Simulation summary

Hf5Sn3 (space group #193) | r2SCAN0 | average volume per atom: 21.7 Å³ per atom; vs measured: volume 22.19 Å³/atom (diffraction)
Zr5Pb3 (space group #193) | RPBE | average volume per atom: 24.4 Å³ per atom; vs measured: volume 23.04 Å³/atom (diffraction)